Computed values

r2SCAN gives RbGeCl3 (space group P21/m) a maximum zone-center phonon frequency without the nonanalytic correction of 324 1/cm, a position of the strongest Raman peak between 120 and 400 cm⁻¹ of 252 1/cm, a dS/dΩ of the strongest Raman line within 120–400 cm⁻¹ of 331.3 10⁻⁹ per cm and steradian, a total Raman scattering efficiency in the 120–400 cm⁻¹ range (excluding LO modes) of 709.3 10⁻⁹ per cm and steradian and an area of the most intense Raman band in the 120–400 cm⁻¹ range as a percentage of the full-spectrum area of 43 %.
In the lab, Sr2MgWO6 (I4/m) shows a highest zone-centre phonon of 857 cm⁻¹ (powder, Raman). r2SCAN predicts that double perovskite Sr$_{2}$MgWO$_{6}$ (space group I4/m) has a maximum zone-center phonon frequency without the nonanalytic correction of 853 1/cm, a position of the strongest Raman peak between 120 and 400 cm⁻¹ of 137 1/cm, a dS/dΩ of the strongest Raman line within 120–400 cm⁻¹ of 78.8 10⁻⁹ per cm and steradian, a total Raman scattering efficiency in the 120–400 cm⁻¹ range (excluding LO modes) of 117.5 10⁻⁹ per cm and steradian and an area of the most intense Raman band in the 120–400 cm⁻¹ range as a percentage of the full-spectrum area of 13 %.
r2SCAN+rVV10 predicts that Cs2GeOSe2 (space group C2/m) has a maximum zone-center phonon frequency without the nonanalytic correction of 646 1/cm, a position of the strongest Raman peak between 120 and 400 cm⁻¹ of 198 1/cm, a dS/dΩ of the strongest Raman line within 120–400 cm⁻¹ of 348.6 10⁻⁹ per cm and steradian, a total Raman scattering efficiency in the 120–400 cm⁻¹ range (excluding LO modes) of 436.0 10⁻⁹ per cm and steradian and an area of the most intense Raman band in the 120–400 cm⁻¹ range as a percentage of the full-spectrum area of 43 %.
r2SCAN+rVV10 gives RbPtTl$_{4}$Se$_{2}$ (space group P4/mmm) a maximum zone-center phonon frequency without the nonanalytic correction of 138 1/cm, a min. optical phonon freq. of 26 1/cm and a frequency of Rb vibrating in phase with its periodic images of 44 1/cm.
r2SCAN gives LiMoAlSi (space group F$\bar{4}$3m) a maximum zone-center phonon frequency without the nonanalytic correction of 420 1/cm, a min. optical phonon freq. of 230 1/cm and a root-mean-square vibrational frequency of 277 1/cm.
r2SCAN+rVV10 predicts that CaCd$_{2}$Br$_{6}$ (space group P$\bar{3}$1m) has a maximum zone-center phonon frequency without the nonanalytic correction of 208 1/cm, a position of the strongest Raman peak between 120 and 400 cm⁻¹ of 143 1/cm, a dS/dΩ of the strongest Raman line within 120–400 cm⁻¹ of 431.5 10⁻⁹ per cm and steradian, a total Raman scattering efficiency in the 120–400 cm⁻¹ range (excluding LO modes) of 460.1 10⁻⁹ per cm and steradian and an area fraction of the most intense Raman band in the 120–400 cm⁻¹ range among all bands above 50 cm⁻¹ (excluding longitudinal modes) of 84 %.
r2SCAN gives tetrarooseveltite (BiAsO$_{4}$) a maximum zone-center phonon frequency without the nonanalytic correction of 808 1/cm, a position of the strongest Raman peak between 700 and 1400 cm⁻¹ of 808 1/cm, a dS/dΩ of the strongest Raman line within 700–1400 cm⁻¹ of 384.9 10⁻⁹ per cm and steradian, a total Raman scattering efficiency in the 700–1400 cm⁻¹ range (excluding LO modes) of 607.2 10⁻⁹ per cm and steradian and an area of the most intense Raman band in the 700–1400 cm⁻¹ range as a percentage of the full-spectrum area of 37 %.
r2SCAN gives rhombohedral NaN$_{3}$ a maximum zone-center phonon frequency without the nonanalytic correction of 2195 1/cm, a position of the strongest Raman peak between 120 and 400 cm⁻¹ of 124 1/cm, a dS/dΩ of the strongest Raman line within 120–400 cm⁻¹ of 571.8 10⁻⁹ per cm and steradian, a total Raman scattering efficiency in the 120–400 cm⁻¹ range (excluding LO modes) of 571.8 10⁻⁹ per cm and steradian and an area of the most intense Raman band in the 120–400 cm⁻¹ range as a percentage of the full-spectrum area of 86 %.
r2SCAN+rVV10 gives Cs2ZnGeS4 (space group #5) a maximum zone-center phonon frequency without the nonanalytic correction of 403 1/cm, a position of the strongest Raman peak between 120 and 400 cm⁻¹ of 366 1/cm, a dS/dΩ of the strongest Raman line within 120–400 cm⁻¹ of 425.1 10⁻⁹ per cm and steradian, a total Raman scattering efficiency in the 120–400 cm⁻¹ range (excluding LO modes) of 801.7 10⁻⁹ per cm and steradian and an area of the most intense Raman band in the 120–400 cm⁻¹ range as a percentage of the full-spectrum area of 46 %.
r2SCAN gives LiPF$_{6}$ (space group R$\bar{3}$) a maximum zone-center phonon frequency without the nonanalytic correction of 810 1/cm, a position of the strongest Raman peak of 747 1/cm, a Raman efficiency of the most intense line above 50 cm⁻¹ of 27.0 10⁻⁹ per cm and steradian, a total Raman efficiency S$_{tot}$ for shifts above 50 cm⁻¹ without LO lines of 42.1 10⁻⁹ per cm and steradian and an integrated intensity of the strongest Raman peak relative to the total above 50 cm⁻¹ (LO modes excluded) of 64 %.
r2SCAN gives CaRh$_{3}$B$_{2}$ (space group P6/mmm) a maximum zone-center phonon frequency without the nonanalytic correction of 604 1/cm, a min. optical phonon freq. of 114 1/cm and a frequency of Ca vibrating in phase with its periodic images of 153 1/cm.
r2SCAN gives Hf$_{2}$BeSi (space group Pmn2$_{1}$) a maximum zone-center phonon frequency without the nonanalytic correction of 609 1/cm, a min. optical phonon freq. of 106 1/cm and a root-mean-square vibrational frequency of 326 1/cm.
r2SCAN predicts that NaMgCoH$_{6}$ (space group F$\bar{4}$3m) has a maximum zone-center phonon frequency without the nonanalytic correction of 1961 1/cm, a strongest IR peak wavenumber of 1801 1/cm, a fraction of the total IR intensity in the strongest line of 77 %, an integrated molar absorption coefficient of the strongest IR line of 3758 km/mol per formula unit and a total IR intensity per unit volume of 69.40 km/mol per Å³.
r2SCAN predicts that YBi(PO$_{4}$)$_{2}$ (space group I$\bar{4}$m2) has a maximum zone-center phonon frequency without the nonanalytic correction of 1055 1/cm, a position of the strongest Raman peak between 120 and 400 cm⁻¹ of 268 1/cm, a dS/dΩ of the strongest Raman line within 120–400 cm⁻¹ of 19.1 10⁻⁹ per cm and steradian, a total Raman scattering efficiency in the 120–400 cm⁻¹ range (excluding LO modes) of 35.0 10⁻⁹ per cm and steradian and an area of the most intense Raman band in the 120–400 cm⁻¹ range as a percentage of the full-spectrum area of 9 %.
r2SCAN+rVV10 gives ZnIBr (space group I2$_{1}$2$_{1}$2$_{1}$) a maximum zone-center phonon frequency without the nonanalytic correction of 211 1/cm, a position of the strongest Raman peak between 120 and 400 cm⁻¹ of 125 1/cm, a dS/dΩ of the strongest Raman line within 120–400 cm⁻¹ of 457.6 10⁻⁹ per cm and steradian, a total Raman scattering efficiency in the 120–400 cm⁻¹ range (excluding LO modes) of 498.0 10⁻⁹ per cm and steradian and an area of the most intense Raman band in the 120–400 cm⁻¹ range as a percentage of the full-spectrum area of 48 %.
r2SCAN+rVV10 predicts that AcF$_{3}$ (space group P6$_{3}$/mmc) has a maximum zone-center phonon frequency without the nonanalytic correction of 436 1/cm, a position of the strongest Raman peak between 120 and 400 cm⁻¹ of 362 1/cm, a dS/dΩ of the strongest Raman line within 120–400 cm⁻¹ of 17.7 10⁻⁹ per cm and steradian, a total Raman scattering efficiency in the 120–400 cm⁻¹ range (excluding LO modes) of 41.4 10⁻⁹ per cm and steradian and an area of the most intense Raman band in the 120–400 cm⁻¹ range as a percentage of the full-spectrum area of 36 %.
As measured, BaMoO4 (I41/a) has a highest zone-centre phonon of 892 cm⁻¹ (spontaneous Raman). r2SCAN predicts that scheelite-type BaMoO$_{4}$ (space group I4$_{1}$/a) has a maximum zone-center phonon frequency without the nonanalytic correction of 907 1/cm, a position of the strongest Raman peak between 120 and 400 cm⁻¹ of 321 1/cm, a dS/dΩ of the strongest Raman line within 120–400 cm⁻¹ of 148.1 10⁻⁹ per cm and steradian, a total Raman scattering efficiency in the 120–400 cm⁻¹ range (excluding LO modes) of 364.1 10⁻⁹ per cm and steradian and an area of the most intense Raman band in the 120–400 cm⁻¹ range as a percentage of the full-spectrum area of 19 %.
r2SCAN predicts that NaLaMgTeO$_{6}$ (space group R3) has a maximum zone-center phonon frequency without the nonanalytic correction of 765 1/cm, a position of the strongest Raman peak of 765 1/cm, a Raman efficiency of the most intense line above 50 cm⁻¹ of 170.6 10⁻⁹ per cm and steradian, a total Raman efficiency S$_{tot}$ for shifts above 50 cm⁻¹ without LO lines of 391.1 10⁻⁹ per cm and steradian and an integrated intensity of the strongest Raman peak relative to the total above 50 cm⁻¹ (LO modes excluded) of 44 %.
r2SCAN gives BPS$_{4}$ (space group I$\bar{4}$) a maximum zone-center phonon frequency without the nonanalytic correction of 664 1/cm, a position of the strongest Raman peak of 414 1/cm, a Raman efficiency of the most intense line above 50 cm⁻¹ of 920.7 10⁻⁹ per cm and steradian, a total Raman efficiency S$_{tot}$ for shifts above 50 cm⁻¹ without LO lines of 3410.0 10⁻⁹ per cm and steradian and an integrated intensity of the strongest Raman peak relative to the total above 50 cm⁻¹ (LO modes excluded) of 27 %.
In the lab, Ba2MgUO6 (Fm-3m) shows a highest zone-centre phonon of 753 cm⁻¹ (powder, Raman). r2SCAN gives double perovskite Ba2MgUO6 a maximum zone-center phonon frequency without the nonanalytic correction of 751 1/cm, a position of the strongest Raman peak of 751 1/cm, a Raman efficiency of the most intense line above 50 cm⁻¹ of 303.9 10⁻⁹ per cm and steradian, a total Raman efficiency S$_{tot}$ for shifts above 50 cm⁻¹ without LO lines of 817.6 10⁻⁹ per cm and steradian and an integrated intensity of the strongest Raman peak relative to the total above 50 cm⁻¹ (LO modes excluded) of 37 %.
r2SCAN predicts that BaAuTl$_{3}$ (space group I4mm) has a maximum zone-center phonon frequency without the nonanalytic correction of 114 1/cm, a min. optical phonon freq. of 21 1/cm and a frequency of Ba vibrating in phase with its periodic images of 59 1/cm.
As measured, LiNbO3 (R-3) has a highest zone-centre phonon of 738 cm⁻¹ (powder, Raman scattering). r2SCAN predicts that ilmenite-type LiNbO3 (space group R-3) has a maximum zone-center phonon frequency without the nonanalytic correction of 789 1/cm, a position of the strongest Raman peak between 120 and 400 cm⁻¹ of 270 1/cm, a dS/dΩ of the strongest Raman line within 120–400 cm⁻¹ of 133.1 10⁻⁹ per cm and steradian, a total Raman scattering efficiency in the 120–400 cm⁻¹ range (excluding LO modes) of 390.4 10⁻⁹ per cm and steradian and an area of the most intense Raman band in the 120–400 cm⁻¹ range as a percentage of the full-spectrum area of 11 %.
r2SCAN gives MoO$_{2}$F$_{2}$·H$_{2}$O (space group P2$_{1}$/m) a maximum zone-center phonon frequency without the nonanalytic correction of 3672 1/cm, a position of the strongest Raman peak between 700 and 1400 cm⁻¹ of 824 1/cm, a dS/dΩ of the strongest Raman line within 700–1400 cm⁻¹ of 815.0 10⁻⁹ per cm and steradian, a total Raman scattering efficiency in the 700–1400 cm⁻¹ range (excluding LO modes) of 948.0 10⁻⁹ per cm and steradian and an area of the most intense Raman band in the 700–1400 cm⁻¹ range as a percentage of the full-spectrum area of 61 %.
r2SCAN+rVV10 predicts that Cs2TiF6 (space group P-3m1) has a maximum zone-center phonon frequency without the nonanalytic correction of 594 1/cm, a position of the strongest Raman peak between 120 and 400 cm⁻¹ of 281 1/cm, a dS/dΩ of the strongest Raman line within 120–400 cm⁻¹ of 37.4 10⁻⁹ per cm and steradian, a total Raman scattering efficiency in the 120–400 cm⁻¹ range (excluding LO modes) of 49.2 10⁻⁹ per cm and steradian and an area of the most intense Raman band in the 120–400 cm⁻¹ range as a percentage of the full-spectrum area of 30 %.
r2SCAN+rVV10 gives HfOBr2 (space group Immm) a maximum zone-center phonon frequency without the nonanalytic correction of 474 1/cm.
r2SCAN predicts that Li2RhSi2 (space group I41/amd) has a maximum zone-center phonon frequency without the nonanalytic correction of 532 1/cm, a min. optical phonon freq. of 117 1/cm and a root-mean-square vibrational frequency of 315 1/cm.
r2SCAN predicts that SrCaH2 (space group R-3m) has a maximum zone-center phonon frequency without the nonanalytic correction of 699 1/cm and a min. optical phonon freq. of -183 1/cm.
r2SCAN+rVV10 predicts that Li$_{3}$NbS$_{4}$ (space group P$\bar{4}$3m) has a maximum zone-center phonon frequency without the nonanalytic correction of 491 1/cm, a position of the strongest Raman peak between 120 and 400 cm⁻¹ of 204 1/cm, a dS/dΩ of the strongest Raman line within 120–400 cm⁻¹ of 397.6 10⁻⁹ per cm and steradian, a total Raman scattering efficiency in the 120–400 cm⁻¹ range (excluding LO modes) of 489.6 10⁻⁹ per cm and steradian and an area of the most intense Raman band in the 120–400 cm⁻¹ range as a percentage of the full-spectrum area of 52 %.
r2SCAN predicts that KCu$_{3}$Te$_{3}$ (space group Pm$\bar{3}$n) has a maximum zone-center phonon frequency without the nonanalytic correction of 220 1/cm, a min. optical phonon freq. of 41 1/cm and a frequency of K vibrating in phase with its periodic images of 45 1/cm.
r2SCAN+rVV10 gives KBa(N3)2F (space group I4/mcm) a maximum zone-center phonon frequency without the nonanalytic correction of 2142 1/cm.
r2SCAN+rVV10 gives CsInBr$_{4}$ (space group Pnma) a maximum zone-center phonon frequency without the nonanalytic correction of 249 1/cm, a position of the strongest Raman peak between 120 and 400 cm⁻¹ of 200 1/cm, a dS/dΩ of the strongest Raman line within 120–400 cm⁻¹ of 390.2 10⁻⁹ per cm and steradian, a total Raman scattering efficiency in the 120–400 cm⁻¹ range (excluding LO modes) of 476.9 10⁻⁹ per cm and steradian and an area of the most intense Raman band in the 120–400 cm⁻¹ range as a percentage of the full-spectrum area of 34 %.
r2SCAN gives NaRh$_{2}$O$_{4}$H (space group P$\bar{3}$m1) a maximum zone-center phonon frequency without the nonanalytic correction of 1374 1/cm, a strongest IR peak wavenumber of 1261 1/cm, a fraction of the total IR intensity in the strongest line of 66 %, an integrated molar absorption coefficient of the strongest IR line of 7089 km/mol per formula unit and a total IR intensity per unit volume of 135.64 km/mol per Å³.